r²SCAN gives a neutral hydrogen interstitial defect in TaNb7N5 (space group Amm2) (simulation box of 26 atoms) a near-Fermi-level density of states (DOS, window half-width ≈ 0.4 eV) of 0.515 states/eV per atom. LDA gives neutral silver on the manganese site in AgMnInTe3 (space group P1) (supercell size: 36 atoms, reference: pure elements) (remark: doubtful: it includes the strain energy of another functional's geometry) an E_form of 0.03 eV. HSE06 gives a neutral fluorine vacancy in AgTeF6 (space group Fm-3m) (simulation box of 32 atoms) a near-Fermi-level density of states (DOS, window half-width ≈ 0.4 eV) of 0.129 states/eV per atom. LDA gives a neutral Te-on-Zn antisite in Cd3ZnSe2Te2 (space group Amm2) (32-atom cell, from the pure elements) (remark: doubtful: it includes the strain energy of another functional's geometry) an E_form of 2.23 eV. PBEsol predicts that a neutral Ta-on-Al antisite in TaZnAl2 (space group P4/mmm) (32-atom cell) has a near-Fermi-level density of states (DOS, window half-width ≈ 0.4 eV) of 0.411 states/eV per atom. optB88-vdW gives neutral silver on the magnesium site (next to 7 Ag, 6 Mg and 1 Sn) in Mg4Ag3Sn (space group R-3m) (supercell size: 32 atoms, reference: pure elements) (remark: doubtful: it includes the strain energy of another functional's geometry) an E_form of 0.41 eV. SevenNet-0 (machine-learned potential) gives Hf2Ta3Nb2C7 (space group R-3m) an elastic constant C44 of 179.4 GPa and a Hill-averaged Poisson ratio of 0.299. r²SCAN gives Hg3SSe2 (space group Cmc2_1) a volume of 28.5 Å3/atom. PBEsol predicts that K3ZnH5 (space group I4/mcm) has a volume of 16.8 Å3/atom. Experimentally, it has a volume of 17.83 Å³/atom (diffraction). MACE-MPA-0 (machine-learned potential) predicts that Ca3Ir2Zn3 (space group Cmcm) has an E_form of -0.39 eV/atom. HSE06 predicts that a (100)-oriented MnCo5Zn2 surface (space group I4/mmm) (6.0 Å slab) has a magnetization M of 1.58 Bohr magnetons per atom. rSCAN predicts that Ti3NbAl2C2 (space group P3m1) has a near-Fermi-level density of states (DOS, window half-width ≈ 0.4 eV) of 0.362 states/eV per atom. r²SCAN predicts that a (001) film of ScAlN2 (about 8 Å thick ({100} on the underlying cubic axes), with Ga for the outermost Sc) has an EA of 3.93 eV. HISS predicts that neutral scandium on the hafnium site in Sc3HfSn2C2 (space group P3m1) (simulation box of 32 atoms) has a near-Fermi-level density of states (DOS, window half-width ≈ 0.4 eV) of 0.279 states/eV per atom. LDA gives a neutral boron interstitial defect in Hf3GaN2 (space group P6_3/mmc) (simulation box of 48 atoms) a near-Fermi-level density of states (DOS, window half-width ≈ 0.4 eV) of 0.296 states/eV per atom. HSE06 gives a (100)-oriented SrNiSi3 surface (space group I4mm) (6.2 Å slab) a calculated band gap of 0.00 eV. r²SCAN predicts that the (001) surface of TlAt (space group Fm-3m) (14.0 Å film) has a surface energy of 0.10 J m⁻². LDA predicts that substitutional iridium on the gallium site in cubic GaN (1-in-16 replacement) has a net magnetic moment of the simulation cell (spin only) of 2 μB and a largest atomic spin magnetic moment of 0.978 μB. r2SCAN+rVV10 predicts that a neutral sulfur vacancy (site 1 of 8) in NbW4S8Se2 (space group Cm) (simulation box of 30 atoms) has a mean outward relaxation of the nearest neighbours around the defect of 0.023 Å and a largest displacement of a host atom of 0.084 Å. HSE06 gives Tl4ZrTe4 (space group C2/m) a calculated largest spacing between adjacent energy levels near the Fermi level of 0.873 eV and a calculated ε(lowest unoccupied) − ε(highest occupied) of 0.873 eV. PBEsol predicts that Ru5Si (space group P2/m) has a near-Fermi-level density of states (DOS, window half-width ≈ 0.4 eV) of 1.035 states/eV per atom. r2SCAN+D3(BJ)-ATM predicts that a neutral O vacancy (site 5 of 6) in SrBiNO5 (space group P1) (32-atom cell, from the pure elements) has an E_form of 4.18 eV. r²SCAN predicts that a (110)-oriented MgGa surface (space group Cmcm) (11.0 Å slab) has an average distance from each atom to its closest neighbor of 2.610 Å, a height difference between the highest and lowest nuclei in the film of 9.073 Å and a shortest interatomic distance of 2.483 Å. LDA gives a slab model of the (10-11) surface of Ti3In2 (approximately 8 Å thick, {411} in cubic notation, with thallium replacing the outermost indium) a magnetization M of 0.21 Bohr magnetons per atom. LDA gives a neutral Sb vacancy in Rb2CaMgSb2 (space group P-4m2) (24-atom cell, from the pure elements) (remark: doubtful: it includes the strain energy of another functional's geometry) an E_form of 3.17 eV. MACE-MPA-0 (machine-learned potential) gives TlGaSe2 (space group I4/mcm) a volume of 28.0 Å3/atom. Experiment gives TlGaSe2 (I4/mcm) a volume of 26.01 Å³/atom (diffraction). HSE06 predicts that S substituting for As (site 2 of 4) in Al3B3As4Sb2 (space group P3m1) (1 in 12) has a calculated ε(lowest unoccupied) − ε(highest occupied) of 0.000 eV, a net magnetic moment of the simulation cell (spin only) of 1 μB and a largest atomic spin magnetic moment of 0.179 μB. PET-OMat-S (machine-learned potential) predicts that Co8Li3ZnGe4 (space group I4/mmm) has an E_form of -0.06 eV/atom. LDA gives cotunnite (PbCl2) a calculated band gap of 2.77 eV. Measurements on it find a band gap of 4.88 eV (orthorhombic, 298 K). M11-L gives Si7C (space group Pm) a near-Fermi-level density of states (DOS, window half-width ≈ 0.4 eV) of 0.044 states/eV per atom. PBEsol+DMFT gives a neutral cobalt vacancy (site 2 of 2) in IrRhCo2 (space group I-4m2) (simulation box of 36 atoms) a maximum dynamically screened moment of a d shell in the paramagnetic state of 0.689 μB and a largest instantaneous d-shell magnetic moment of 1.635 μB. r²SCAN gives a (11-20)-oriented LuPtP surface (space group P-6m2) (4.1 Å slab) an average distance from each atom to its closest neighbor of 2.507 Å, a height difference between the highest and lowest nuclei in the film of 2.131 Å and a shortest interatomic distance of 2.366 Å.